Calculated properties

When tetragonal Ge2Ru3Ta (P4/mmm, No. 123) (-1.6% uniaxial strain along [001]) is calculated with DFT (r2SCAN), the V/N is 14 A^3/atom.

When WC-type niobium nitride is calculated with PET-OMat-S (machine-learned potential), the V/N is 11 A^3/atom. Experimentally, it has a volume of 10.44 Å³/atom (diffraction).

We ran PET-OMat-S (machine-learned potential) on orthorhombic Ag2Se2SiTe (Cmc21, No. 36) and found that its V/N is 27 A^3/atom.

We ran PET-OMat-S (machine-learned potential) on tetragonal InV2 (I4/mmm, No. 139) and found that its V/N is 16 A^3/atom.